{"formula": "hexagonal GeSb4Te7", "sg": "P-3m1", "xc": "r²SCAN+rVV10", "formation enthalpy [eV atom⁻¹]": -0.12, "experiment": "formation enthalpy -135.32 kJ/mol (layered tetradymite-like, 298 K, silver-saturated, extrapolated from 455-505 K, EMF of galvanic cells)"}
{"formula": "3R-MoSe2", "sg": "R3m, no. 160", "case": "biaxial ε∥ = +1%, (0001) plane", "xc": "PBE+D3(BJ)", "remark": "without LO-TO splitting", "highest Γ-point phonon frequency [1/cm]": 343, "experiment": "MoSe2 (bilayer, P63/mmc): highest zone-centre phonon 354 cm⁻¹ (few layers, 2 layers, 4 K, near-resonant Raman)"}
{"formula": "Ga4Se3S", "sg": "R3m", "xc": "GW (G0W0 from PBE)", "computed smallest direct gap [eV]": 1.799}
{"formula": "trigonal Te", "case": "-2.25% axial strain in the [11-20] direction", "xc": "PET-OMAD-S (machine-learned potential)", "V/N [A^3/atom]": 31.5, "experiment": "unstrained Te (P3121): volume 33.99 Å³/atom (diffraction)"}
{"formula": "ordered Sc0.8In0.2N", "sg": "I4/mmm, no. 139", "xc": "BLYP", "computed band gap [eV]": 0.38}
{"formula": "MnZnS2", "sg": "Cm", "xc": "DFT-PBEsol", "remark": "doubtful: it includes the strain energy of another functional's geometry", "formation enthalpy [eV atom⁻¹]": -0.76}
{"formula": "Nb4VN5", "sg": "P-6m2", "case": "+2% biaxial strain in the (0001) plane, other dimensions held", "xc": "DFT-PBEsol", "mean density of states in a window of roughly ±0.2 eV centred on EF [states/eV per atom]": 0.157, "E_strained − E_unstrained [meV atom⁻¹]": 19.31, "mean in-plane stress (negative in compression) [GPa]": 14.82}
{"formula": "ScPb2TaO6", "sg": "P4/mmm, no. 123", "xc": "DFT-PBE", "remark": "doubtful", "effective mass of electrons [m_e]": 0.46}
{"formula": "SnSeTe", "sg": "P63mc, no. 186", "case": "at p = 1.5 GPa", "xc": "LDA (VWN)", "mean density of states in a window of roughly ±0.2 eV centred on EF [states/eV per atom]": 0.591}
{"formula": "Cu2Zn3O5", "sg": "R3m", "xc": "SevenNet-l3i5 (machine-learned potential)", "elastic tensor component C44 [GPa]": 7.53, "Poisson's ratio (Hill)": 0.441, "aggregate compressional wave velocity VP [km s⁻¹]": 5.169, "transverse acoustic velocity vT in polycrystalline form [km s⁻¹]": 1.675, "elastic Debye temperature θD [K]": 247.0}
{"formula": "TaWCo4", "sg": "F-43m, no. 216", "case": "↑↓↑↓ spin stacking of (001) planes", "xc": "PW91", "remark": "doubtful: it includes the strain energy of another functional's geometry", "energy relative to the ferromagnetically initialized state [meV per Co atom]": 3.90}
{"formula": "Ni2InSb", "sg": "Immm, no. 71", "case": "at p = 6 GPa", "xc": "DFT-PBE", "lattice constant a [angstrom]": 4.458, "b lattice parameter [angstrom]": 4.458, "c-axis length [angstrom]": 6.305, "crystal density [g/cm³]": 9.381, "nearest-neighbor distance averaged over all atoms [angstrom]": 2.730, "shortest Ni–X distance (X in the first shell) [angstrom]": 2.730}